First-principles data

We ran PBEsol on HfPd2Cu (space group I4/mmm) (remark: without LO-TO splitting) and found that its highest Γ-point phonon frequency is 201 1/cm.
When V3Se (space group Pm-3n) (at the lattice parameters of Nb3Se) is calculated with r2SCAN (remark: without LO-TO splitting), the highest Γ-point phonon frequency is 157 1/cm.
When L12 TaRh3 (space group Pm-3m) (shear strain of +6.75% between the [110] and [001] directions) is calculated with HSE06 (remark: without LO-TO splitting), the highest Γ-point phonon frequency is 278 1/cm.
When Zn3TiRh4 (space group P4/mmm) (at the lattice parameters of Al3TiRh4) is calculated with PBEsol (remark: without LO-TO splitting), the highest Γ-point phonon frequency is 270 1/cm.
We ran MACE-MPA-0 (machine-learned potential) on CrNi2Ag (space group P4/mmm) (remark: without LO-TO splitting) and found that its highest Γ-point phonon frequency is 259 1/cm.
When rocksalt lead(II) sulfide is calculated with rVV10 (remark: without LO-TO splitting), the highest Γ-point phonon frequency is 62 1/cm. In experiments on it, the highest zone-centre phonon is 65.04 cm⁻¹ (300 K, zone-centre TO phonon).
When Ag4AuSn (space group C2) (-3.6% uniaxial strain along [001], other dimensions held) is calculated with PET-MAD-S 1.6 (machine-learned potential) (remark: without LO-TO splitting), the highest Γ-point phonon frequency is 176 1/cm.
When MgGa4P4S (space group R3m) (at the lattice parameters of CdGa4P4S) is calculated with PBEsol (remark: without LO-TO splitting), the highest Γ-point phonon frequency is 396 1/cm.
We ran HSE06 on In3AlP3As (space group Pmm2) (remark: without LO-TO splitting) and found that its highest Γ-point phonon frequency is 399 1/cm.
We ran optPBE-vdW on IrPdCuGa (space group F-43m) (pressure: 10 GPa) (remark: without LO-TO splitting) and found that its highest Γ-point phonon frequency is 222 1/cm.
We ran PBEsol on Ta4FeCo (space group I422) (shear strain of +4.5% between the [110] and [001] directions) (remark: without LO-TO splitting) and found that its highest Γ-point phonon frequency is 313 1/cm.
We ran r2SCAN on HgZn5S4Te2 (space group R3) (shear strain of +1.5% between the [11-20] and [0001] directions) (remark: without LO-TO splitting) and found that its highest Γ-point phonon frequency is 312 1/cm.
We ran r2SCAN on Au2ZnGeTe4 (space group I-42m) (remark: without LO-TO splitting) and found that its highest Γ-point phonon frequency is 209 1/cm.
When Pt2Co4AlGa5 (space group I4/mmm) is calculated with r2SCAN (remark: without LO-TO splitting), the highest Γ-point phonon frequency is 347 1/cm.
When CaScCu2Pb2 (space group P-3m1) (under biaxial strain of +1.5% in the (0001) plane) is calculated with LDA (remark: without LO-TO splitting), the highest Γ-point phonon frequency is 231 1/cm.
When CaYCo2Ge2 (space group P-3m1) is calculated with r2SCAN (remark: doubtful: it relaxed to a cell whose proportions differ from the given one's by over 8%; without LO-TO splitting), the highest Γ-point phonon frequency is 278 1/cm.
We ran AM05 on PbGe2Si5 (space group I-42m) (remark: without LO-TO splitting) and found that its highest Γ-point phonon frequency is 478 1/cm.
We ran PET-MAD-S 1.6+D3(BJ) (machine-learned potential) on LaFBr2 (space group P63/mmc) (remark: without LO-TO splitting) and found that its highest Γ-point phonon frequency is 303 1/cm.
We ran r2SCAN on AgInSn2 (space group P4/mmm) (+4.5% shear strain between [100] and [001]) (remark: without LO-TO splitting) and found that its highest Γ-point phonon frequency is 106 1/cm.
We ran r2SCAN on InAl3Sb4 (space group I-42m) (under biaxial strain of -1% in the (100) plane) (remark: without LO-TO splitting) and found that its highest Γ-point phonon frequency is 330 1/cm.
When Ruddlesden-Popper barium orthostannate (space group I4/mmm) is calculated with r2SCAN (remark: without LO-TO splitting), the highest Γ-point phonon frequency is 613 1/cm.
When Nb3C2 (space group R-3c) is calculated with PET-OMAD-S (machine-learned potential) (remark: without LO-TO splitting), the highest Γ-point phonon frequency is 697 1/cm.
We ran PBEsol+D3(BJ) on MgCd2S2Se (space group Imm2) (remark: without LO-TO splitting) and found that its highest Γ-point phonon frequency is 355 1/cm.
We ran r2SCAN on MgLi2SiSSe3 (space group Cm) (remark: without LO-TO splitting) and found that its highest Γ-point phonon frequency is 490 1/cm.
When InGa3PSb2As (space group Pmm2) (uniaxial [001] strain of -3%) is calculated with LDA (remark: without LO-TO splitting), the highest Γ-point phonon frequency is 317 1/cm.
When TaMoSi2 (space group Pmm2) is calculated with PBEsol (remark: without LO-TO splitting), the highest Γ-point phonon frequency is 422 1/cm.
We ran BEEF-vdW on L12 PtAu3 (space group Pm-3m) (remark: without LO-TO splitting) and found that its highest Γ-point phonon frequency is 141 1/cm.
When WZnAl2 (space group I-4m2) ((001) biaxial strain, ε∥ = +2%, ε⊥ = 0) is calculated with PBEsol (remark: without LO-TO splitting), the highest Γ-point phonon frequency is 328 1/cm.
We ran r2SCAN on Al5Bi3Se3 (space group Pmm2) (remark: without LO-TO splitting) and found that its highest Γ-point phonon frequency is 407 1/cm.
We ran PBEsol on LaCN2F (space group Cmcm) (remark: without LO-TO splitting) and found that its highest Γ-point phonon frequency is 2092 1/cm.
When CaLa2Cu (space group P4mm) is calculated with PET-MAD-S 1.6 (machine-learned potential) (remark: without LO-TO splitting), the highest Γ-point phonon frequency is 158 1/cm.
We ran LDA on AgNCO (space group P21/m) (uniaxial [100] strain of -4.5%) (remark: doubtful: it relaxed to a cell whose proportions differ from the given one's by over 8%; without LO-TO splitting) and found that its highest Γ-point phonon frequency is 2285 1/cm. When unstrained AgNCO (P21/m) is measured, the highest zone-centre phonon is 2152 cm⁻¹ (powder, FT-IR absorption).